- Co1 Mn1 Ni2 (I4/mmm, #139): LDA calculated bandgap 0.0 eV
- Ti3Cu4 (I4/mmm), Cd substituting for Ti (10-fold site), 1 in 15: r²SCAN+rVV10 substitution energy E_sub 0.9 eV
- Ag1 Ge1 Yb1 (P-62m, #189): LDA average volume per atom 19 Å^3/atom [measured: volume 19.81 Å³/atom (diffraction)]
- CsHS (I4/m): PBEsol calculated Eg^dir 3.317 eV
- B6 Ca2 N11 P1 Sr8 (P4mm, #99): r²SCAN DOS within ~0.4 eV of EF 0.282 states/eV per atom
- Cd2 S1 Se1 Te4 Zn4 (Cm, #8): Stillinger-Weber (force field) isotropic shear modulus μ (Hill approximation) 26.37 GPa, aggregate Young's modulus Y (VRH) 68.97 GPa, maximum zone-centre vibrational frequency of the computational cell 397.8 cm-1, E_mix (ref. Cd2Zn4STe5 and Cd2Zn4SSe5, both Cm) 16.57 meV/atom, Poisson's ratio (Voigt–Reuss–Hill average) 0.308, isotropic aggregate VP 4.138 km s⁻¹
- Co5 Nb1 Ti4 (P4/mmm, #123): PBEsol average volume per atom 13 Å^3/atom
- Ag3 In1 (Pmmn, #59), (001) facet, 5.1 Å film: TM (remark: doubtful: it includes the strain energy of another functional's geometry) surface formation energy 1.0 J/m^2
- ordered ZrAgSi0.75Ge1.25 (I4mm, #107): SOGGA (remark: doubtful: it includes the strain energy of another functional's geometry) E_mix (ref. ZrAgGe2 and ZrAgSi2, both P4/nmm) 8.237 meV/atom
- Au2 Mg2 Y1 (I4/mmm, #139), (100) facet, 8.1 Å film: r²SCAN+SOC (remark: doubtful: it includes the strain energy of another functional's geometry) surface formation energy 1.0 J/m^2
- S1 Se3 Ta1 W1 (P-3m1, #164): r²SCAN+D3(BJ) cell parameter a 3.339 Å, unit cell dimension c 25.69 Å
- ordered Zr0.5Ti0.5NbN2 (P3m1, #156), point defect S_N (next to 3 Nb and 3 Ti), 1 in 16: r²SCAN substitution energy E_sub 2.3 eV